HSE06 gives a (110) slab of gamma-copper(I) chloride (5.6 Å film) an E_vac − E_VBM of 6.59 eV.

rev-vdW-DF2 predicts that a freestanding sheet of ordered Sn0.5Ge0.5Se0.5Te0.5 (No. 26) (1 layer) (remark: doubtful) has an E_vac − E_VBM of 4.35 eV.

HSE06+D3(BJ) gives the (10-10) surface of K2Pb2Si2O7 (P-3) (9.9 Å film) an E_vac − E_VBM of 5.34 eV.

vdW-DF gives the (11-20) surface of GaAlN2 (P3m1) (4.7 Å film) an E_vac − E_VBM of 5.49 eV.

HSE06@PBE predicts that a freestanding sheet of 2H-lead iodide (No. 164) (3 layers) has an E_vac − E_VBM of 6.59 eV.

r2SCAN predicts that a (100) slab of tetragonal strontium titanate (No. 140) (11.0 Å film) has an E_vac − E_VBM of 6.51 eV. When SrTiO3 (cubic perovskite, Pm-3m) is measured, the ionisation energy is 7.5 eV ((001) face, photoelectron spectroscopy).

PBEsol gives a freestanding sheet of PtHf4S8Se2 an E_vac − E_VBM of 5.96 eV.

rev-vdW-DF2 gives a freestanding sheet of GeTe (germanium telluride) (No. 72) (2 layers) an E_vac − E_VBM of 4.88 eV.

PBEsol predicts that a (11-20) slab of ordered Mg0.4Zn0.6S (No. 160) (5.8 Å film) has an E_vac − E_VBM of 6.07 eV.

PBE gives a (100) slab of ordered SrZr0.5Ti0.5O3 (No. 87) (11.4 Å film) an E_vac − E_VBM of 6.04 eV.

PBEsol gives a neutral Zr vacancy (V_{Zr}) in a sheet of hafnium zirconium sulfide (HfZr2S6) (27-atom cell) (remark: doubtful) an E_vac − E_VBM of 6.49 eV.

HSE06@PBE gives a freestanding sheet of Bi3SbTe6 (No. 6) (1 layer) an E_vac − E_VBM of 5.46 eV.

PBE predicts that the (11-20) surface of PbSb2O6 (P-31m) (8.1 Å film) has an E_vac − E_VBM of 7.20 eV.

PBEsol predicts that a (11-20) slab of Ga2CS (No. 160) (7.0 Å film) has an E_vac − E_VBM of 5.23 eV.

HSE06@PBE gives a (001) slab of ZrOS (zirconium oxysulfide) (No. 198) (8.6 Å film) an E_vac − E_VBM of 5.67 eV.

PBEsol gives a (010) slab of thenardite (sodium sulfate) (4.9 Å film) an E_vac − E_VBM of 6.40 eV.